First-principles data

1. InGaAsSb (R3m), -1.5% biaxial strain in the (0001) plane: PBE density of states within about 0.2 eV of the Fermi level 0.128 states/eV per atom, energy relative to the unstrained cell 3.966 meV/atom, mean in-plane stress, positive in tension -1.370 GPa
2. MoNi3 (Pmmn), shear strain of +0.75% between the [010] and [001] directions: PBEsol density of states within about 0.2 eV of the Fermi level 0.780 states/eV per atom, energy relative to the unstrained cell 0.221 meV/atom, shear stress 0.810 GPa
3. CoPd2Pt (P2/m): optB88-vdW density of states within about 0.2 eV of the Fermi level 1.355 states/eV per atom, mean Fermi velocity 2.744 10⁵ m/s, spin polarisation near the Fermi level -57.89 %, largest spin moment on one atom 1.977 μB
4. CoCuAl2 (Fm-3m): LDA (VWN) density of states within about 0.2 eV of the Fermi level 0.526 states/eV per atom, mean Fermi velocity 5.512 10⁵ m/s
5. ordered Ta0.5Nb0.5N (P-6m2), under uniaxial strain of +1.2% in the [1-100] direction: PBE density of states within about 0.2 eV of the Fermi level 0.067 states/eV per atom, energy relative to the unstrained cell 2.645 meV/atom, uniaxial stress, positive in tension 6.195 GPa
6. Mo4Re (C2/m): PBE density of states within about 0.2 eV of the Fermi level 0.820 states/eV per atom
7. In (I4/mmm): PBE density of states within about 0.2 eV of the Fermi level 0.469 states/eV per atom, mean Fermi velocity 14.30 10⁵ m/s, elastic constant C11 40.81 GPa, elastic constant C12 30.42 GPa, elastic constant C13 33.28 GPa, elastic constant C33 38.88 GPa; vs experiment: C11 44.5 GPa (single crystal, 293 K), C12 40.56 GPa (bct, single crystal, 77 K), C13 40.5 GPa (single crystal, 293 K), C33 44.4 GPa (single crystal, 293 K)
8. Th2Sn3Bi3 (R-3m), under uniaxial strain of +3% in the [0001] direction, other dimensions fixed: PBEsol (remark: doubtful) density of states within about 0.2 eV of the Fermi level 0.679 states/eV per atom
9. WIn2B2 (Imm2), shear strain of +3.38% between the [100] and [010] directions: PBE density of states within about 0.2 eV of the Fermi level 0.333 states/eV per atom
10. AlB2-type TaB2 (P6/mmm), at 4 GPa: PBEsol density of states within about 0.2 eV of the Fermi level 0.329 states/eV per atom, mean Fermi velocity 8.935 10⁵ m/s
11. CuAl (P4/mmm): PBEsol density of states within about 0.2 eV of the Fermi level 0.289 states/eV per atom
12. ordered HfGe0.5Si1.5 (C2): PBEsol density of states within about 0.2 eV of the Fermi level 0.302 states/eV per atom
13. PdSTe (P3m1): LDA density of states within about 0.2 eV of the Fermi level 0.420 states/eV per atom
14. Mo2ReS5Se, atomically thin sheet, +1.6% equibiaxial in-plane strain: LDA (remark: doubtful) density of states within about 0.2 eV of the Fermi level 0.333 states/eV per atom
15. TiPBr, atomically thin sheet, uniaxial strain of +3% in the sheet plane, transverse to the shortest primitive vector: optB88-vdW (remark: doubtful) density of states within about 0.2 eV of the Fermi level 0.156 states/eV per atom
16. SnMoS4, atomically thin sheet: PBEsol density of states within about 0.2 eV of the Fermi level 0.348 states/eV per atom
17. ordered Sb0.5P1.5Al (P3m1): LDA (VWN) density of states within about 0.2 eV of the Fermi level 0.294 states/eV per atom
18. B2 AlRu: PBE density of states within about 0.2 eV of the Fermi level 0.799 states/eV per atom, mean Fermi velocity 5.531 10⁵ m/s, shear modulus (Hill average) 108.3 GPa, Young's modulus (Hill average) 275.9 GPa, elastic constant C11 316.2 GPa, elastic constant C12 146.4 GPa; vs experiment: shear modulus 106 GPa (polycrystal, experimental column of Table 8), Young's modulus 267 GPa (B2)
19. VSnPtSe6 (P3m1): r2SCAN density of states within about 0.2 eV of the Fermi level 0.333 states/eV per atom, spin polarisation near the Fermi level 74.20 %, largest spin moment on one atom 1.687 μB
20. hexagonal molybdenum monophosphide, under biaxial strain of +1% in the (10-10) plane: vdW-DF-cx density of states within about 0.2 eV of the Fermi level 0.386 states/eV per atom, mean Fermi velocity 6.237 10⁵ m/s, energy relative to the unstrained cell 4.034 meV/atom, mean in-plane stress, positive in tension 4.615 GPa
21. PtFe (P4/mmm): PBEsol density of states within about 0.2 eV of the Fermi level 1.059 states/eV per atom, spin polarisation near the Fermi level -2.22 %, largest spin moment on one atom 2.659 μB; vs experiment: PtFe (chemically ordered): ordered moment 2.8 μB (for Fe, neutron diffraction)
22. PtGe (platinum monogermanide) (P213): PW91 density of states within about 0.2 eV of the Fermi level 0.304 states/eV per atom
23. Hg2PCl (R3m), lattice parameters set to Hg2AsCl values: LDA density of states within about 0.2 eV of the Fermi level 0.129 states/eV per atom
24. Hg2AsF (R3m): PBEsol density of states within about 0.2 eV of the Fermi level 0.228 states/eV per atom